Simulation summary

Calculations on Ti4Ni2Si3Ge in No. 38 with N12 yield a DOS within ~0.2 eV of E_F of 0.575 states/eV per atom.
With DFT-LDA, we obtain for Heusler VFe2Al (+1% (001) biaxial strain) a lowest optical-branch frequency at the BZ center (negative for an imaginary mode) of 231.2 cm⁻¹.
With HSE06 hybrid DFT, we obtain for TiCu2Zn in No. 123 a lowest optical-branch frequency at the BZ center (negative for an imaginary mode) of 134.9 cm⁻¹.
Calculations on ilmenite-type ZnSnO3 with CHGNet 0.3.0 (machine-learned potential) yield a V/N of 11.9 Å^3/atom.
Calculations on Ta3NbFe4Co4Ga4 in No. 215 with r2SCAN meta-GGA yield a DOS within ~0.4 eV of E_F of 0.493 states/eV per atom, a spin polarization P close to the Fermi level of 67.36 % and a maximum local spin moment of 0.725 μ_B.
With GLLB-SC, we obtain for MgCu2SiS4 in Pmn21 (+1.5% biaxial strain in the (100) plane) a reciprocal of the direction-averaged inverse hole effective mass of 0.913 m₀.
With r2SCAN+rVV10, we obtain for Ni2Te3 in No. 166 (under an applied pressure of 4.5 GPa) a V/N of 20.1 Å^3/atom.
In experiments on Ge (Fd-3m), the volume is 22.64 Å³/atom (298 K, diffraction). Calculations on hexagonal-diamond Ge in No. 194 with GGA-PBEsol yield a V/N of 22.8 Å^3/atom.
With HSE06 hybrid DFT, we obtain for Hf4VC2N3 in No. 107 a DOS within ~0.2 eV of E_F of 0.340 states/eV per atom.
Calculations on EuIn2 in No. 74 with MACE-MPA-0 (machine-learned potential) yield a θ_D^el of 183.0 K.
Calculations on Ag2TiCl6 in No. 148 (lattice fixed to that of Ag2ZrCl6) with r2SCAN+D3(BJ) yield a shear modulus (VRH average) of 5.93 GPa, a Young's modulus E in the Hill approximation of 15.65 GPa, an elastic modulus C11 of 20.82 GPa, an elastic modulus C12 of 11.79 GPa and an elastic modulus C13 of 8.34 GPa.
Calculations on WNi7 in No. 187 (uniaxial strain ∥ [1-100]: -1.5%) with EAM (force field) yield a V/N of 11.5 Å^3/atom.
Calculations on Sr2CoGe in R3m (-2% uniaxial strain along [0001]) with r2SCAN meta-GGA (remark: doubtful) yield an average Fermi velocity of 2.893 10⁵ m/s.
Calculations on AgF2H in R-3m (-1% biaxial strain in the (0001) plane) with rSCAN yield a V/N of 13.7 Å^3/atom.
Calculations on K5H4Br in No. 166 with TPSS (remark: doubtful) yield an electron effective mass of 0.64 m₀.
Calculations on Al3S4 in C2/m with HSE06 hybrid DFT yield a calculated band gap of 0.00 eV.